When ScN (Fm-3m) is measured, the volume is 11.39 Å³/atom (diffraction). MS2 gives h-ScN (space group No. 194) a volume of 13.4 Å³/atom.

r2SCAN+rVV10 predicts that In5P3Sb2 (space group Cm) (+2.4% biaxial strain in the (001) plane) has a volume of 29.6 Å³/atom.

DFT (PBE) gives Ca2 Ge2 Mg1 Pb1 (space group No. 82) a volume of 28.9 Å³/atom.

DFT (PBEsol) gives As1 Nb4 P3 (space group No. 25) (biaxially strained by -1% in the (001) plane) a volume of 15.8 Å³/atom.